formula	space group	method	remark	computed electronic band gap [eV]	observed
Ti4Sn5O18	P321	DFT-r2SCAN	-	2.76	-
rhombohedral Sc2O3	R-3c	DD-r²SCANH	-	6.96	Sc2O3 (Ia-3): band gap 5.7 eV
tetragonal GeS2	P-4m2	DFT-r2SCAN	-	1.50	GeS2 (amorphous): optical gap 3.07 eV (298 K, Tauc gap)
monoclinic Rb3KLi2Y2(O2)F10	C2/c	DFT-HSE06	-	5.71	-
RaLa4Si3O13	P63	DFT-HSE06	-	6.44	-
rhombohedral MgBe5N4	R3m	GW (G0W0 from r²SCAN)	-	4.38	-
trigonal LiSeH	P-3m1	r²SCAN+rVV10	-	3.29	-
TlBa2BiTi4O12	Amm2	DFT-HSE06	-	2.83	-
orthorhombic MnSeO4	Cmcm	DFT-HSE06	-	3.83	-
MgSiN2	P41212	DFT-HSE06	-	4.96	MgSiN2 (Pna21): band gap 5.6 eV (X-ray emission and absorption)
SrZn(CN2)2	I41/acd	r²SCANh	-	4.88	-
PbBiSe3	R3m	r²SCAN+rVV10	-	0.00	-
wurtzite LiF	P63mc	DFT-HSE06	-	10.02	LiF (rock salt, Fm-3m): band gap 13.7 eV (mostly low-temperature values)
tetragonal BaCaSi	P4/nmm	rev-vdW-DF2	-	0.00	-
Ga4Se3	Pnnm	DFT-HSE06	-	0.81	-
orthorhombic GaSbSeS2	Cmc21	DD-r²SCANH with spin-orbit coupling	-	2.26	-
hexagonal VO	P63/mmc	DFT-HSE06	-	3.35	-
In2SbSe2	C2/m	r²SCAN+rVV10	-	0.82	-
rhombohedral Mg16Cr3S19	R-3m	DFT-HSE06	-	1.23	-
tetragonal MgAl2GeSe2	I-4m2	DFT-HSE06	-	1.45	-
cubic ZnAl2S4	Fd-3m	DFT-HSE06	-	3.44	band gap 3.42 eV (spinel)
orthorhombic Cs4Cu2Cd5S8	Pnc2	DFT-HSE06	-	2.92	-
orthorhombic HgGa2P3H3Te	Cmc21	HSEsol	-	2.00	-
monoclinic Zn3In2F8	C2/m	DFT-HSE06	-	3.45	-
Ta4ZnGaC	F-43m	DFT-r2SCAN	-	0.00	-
triclinic Sc4Hf3O12	P-1	DFT-HSE06	-	6.02	-
Tm2CdO2Cl4	P-3m1	DFT-HSE06	4f levels left out	5.52	-
α-Li2O	-	DFT-HSE06	-	6.65	band gap 8.0 eV (single crystal)
triclinic ordered GeSe0.75S0.25	P-1	r²SCAN+rVV10	-	1.11	GeSe0.75S0.25 (alloy, Pnma): band gap 1.27 eV (nanostructure, diffuse reflectance)
Ta2Ir2GaAs	I-42d	DFT-HSE06	-	1.43	-
MgZrN2	R-3m	DFT-HSE06	-	2.04	-
monoclinic MgIn2GeN4	Pc	r²SCANh	-	2.07	-